DFT results

HSE06 run on Sr4Ca2Cd3Sb6 (Pm) finished: theoretical least direct gap = 0.41 eV
HSE06 run on Cd1 Hg5 S6 (P31m) finished: theoretical least direct gap = 0.71 eV, density = 6.99 g/cm³, energy above competing phases = 1 meV/atom
HSE06 run on Ca3 Sb2 (Pnma) finished: theoretical least direct gap = 1.43 eV
HSE06 run on CsKI2 (Fd-3m) finished: theoretical least direct gap = 4.94 eV
HSE06 run on Fe1 O6 Pb2 Ta1 (I4mm) finished: theoretical least direct gap = 3.34 eV, density = 9.21 g/cm³
HSE06 run on Ru2TiGe (Fm-3m) finished: theoretical least direct gap = 0.93 eV
HSE06 run on Mg1 Sb2 Te4 (R-3m) finished: theoretical least direct gap = 0.56 eV
HSE06 run on Br6 H4 Si4 Zn3 (P-3m1) finished: theoretical least direct gap = 2.22 eV, theoretical band gap with spin-orbit coupling = 2.09 eV
r2SCAN run on Nb3 O6 Tm1 (P6322) (remark: 4f levels left out) finished: theoretical least direct gap = 1.66 eV
PBEsol run on Al1 Ca1 Li1 Mg1 S4 (Pc) finished: theoretical least direct gap = 2.75 eV
r2SCAN+U run on Hg2 O4 W1 (C2/c) finished: theoretical least direct gap = 2.34 eV
r2SCANh run on Li2 Se2 Sn2 Te1 (R-3m) finished: theoretical least direct gap = 1.27 eV, theoretical band gap with spin-orbit coupling = 1.15 eV, density = 5.08 g/cm³, energy above competing phases = 64 meV/atom
HSE06 run on Cu1 Li2 S2 Se2 V1 (Pmn21) finished: theoretical least direct gap = 1.84 eV
HSE06 run on B1 H4 P1 (P31) finished: theoretical least direct gap = 6.63 eV
HSE06 run on Al1 Cu1 Hg1 Te4 Zn1 (I-4) finished: theoretical least direct gap = 1.52 eV
HSE06 run on ordered In0.25Ga0.75N (Pmn21) finished: theoretical least direct gap = 2.35 eV, theoretical band gap with spin-orbit coupling = 2.35 eV; vs observed: In0.25Ga0.75N (alloy, wurtzite, P63mc): band gap 2.71 eV (film, spectroscopic ellipsometry)
HSE06 run on thortveitite-type Mg2As2O7 (C2/m) finished: theoretical least direct gap = 5.58 eV, density = 3.96 g/cm³, energy above competing phases = -4 meV/atom; vs observed: density 4.004 g/cm³ (thortveitite type, X-ray density)
r2SCAN run on YHf3O3N3 (R-3) finished: theoretical least direct gap = 2.63 eV
HSE06 run on Na3 Nb2 O6 Ta1 (P-6m2) finished: theoretical least direct gap = 2.24 eV
HSE06 run on Be2 Ge1 N2 (Cmc21) finished: theoretical least direct gap = 0.83 eV
HSE06+D3 run on (NO)(BF4) (P212121) finished: theoretical least direct gap = 4.95 eV, density = 2.27 g/cm³, energy above competing phases = -74 meV/atom; vs observed: (NO)(BF4) (rhombic, Pnma): density 2.185 g/cm³ (298 K)
r2SCAN run on TiNbO3N (Imm2) finished: theoretical least direct gap = 1.86 eV
HSE06 run on P2 S3 (P2/c) finished: theoretical least direct gap = 2.87 eV
PBEsol run on K1 Na2 O4 P1 (Pna21) finished: theoretical least direct gap = 4.35 eV
HSE06 run on B5 Mg1 O10 Tb1 (P21/c) (remark: 4f levels left out) finished: theoretical least direct gap = 8.09 eV
HSE06 run on In1 S2 Sb1 Se1 (Pnma) finished: theoretical least direct gap = 2.04 eV
HSE06 run on Ag6 Cd3 S3 Sb4 Se9 (P1) finished: theoretical least direct gap = 1.54 eV, theoretical band gap with spin-orbit coupling = 1.47 eV
HSE06 run on As1 Nb1 O5 (P-1) finished: theoretical least direct gap = 4.14 eV, theoretical band gap with spin-orbit coupling = 3.95 eV, density = 5.58 g/cm³, energy above competing phases = 132 meV/atom
HSE06 run on Au1 Cu1 Si1 Te4 Zn1 (I-4) finished: theoretical least direct gap = 1.15 eV
HSE06 run on Hg2 I2 Mg2 Te3 (I-4m2) finished: theoretical least direct gap = 1.55 eV
HSE06 run on (OF2)(PF5) (Pmn21) finished: theoretical least direct gap = 5.79 eV
HSE06 run on Cu1 In3 P2 Te2 (P-4m2) finished: theoretical least direct gap = 0.81 eV, theoretical band gap with spin-orbit coupling = 0.63 eV